Simulation summary

Pd8Mn (I4/mmm), spin-polarized, FM by r²SCAN-L => density of states within about 0.4 eV of the Fermi energy 1.176 states/eV per atom, spin polarization P close to the Fermi level 4.46 %, largest atomic spin magnetic moment 4.002 μ_B
TiO (P-62m) by GFN1-xTB (tight binding) => volume per atom 10.1 Å^3/atom [expt.: TiO (Fm-3m): volume = 9.11 Å³/atom (diffraction)]
Ga6AsBi5 (R3) by r2SCAN => volume per atom 30.2 Å^3/atom
B2 RuV (Pm-3m), uniaxial strain ε = +1.2% along [111] by PBEsol => volume per atom 13.2 Å^3/atom [expt.: unstrained RuV (Pm-3m): volume = 13.50 Å³/atom (diffraction)]
AuLiRb2H6 (I4/mmm) by HSE06 => volume per atom 16.5 Å^3/atom
AlMn3Te6 (Pm) by HSE06 => calculated bandgap 0.00 eV
PuIr3B2 (P6/mmm), +1.6% biaxial strain in the (0001) plane by PBEsol => volume per atom 13.4 Å^3/atom
RhFeReGe (F-43m) by WC => volume per atom 13.6 Å^3/atom
CsGeN (P4/nmm) by PBEsol (remark: doubtful: the cells may differ in a second way, such as a distortion that only some of them made, so their differences needn't come from the stated change) => CBM effective mass 1.59 m_e
NbAs (I41md), +2.25% shear strain between [001] and [110] by WC => strain energy 1.914 meV/atom, shear stress component 1.808 GPa
Ni3Ti3GeSi2 (Imm2) by RPA@r²SCAN => formation enthalpy -0.70 eV atom⁻¹
Ir6WTa (P-6m2), -2% (0001) biaxial strain by SevenNet-0 (machine-learned potential) => volume per atom 14.8 Å^3/atom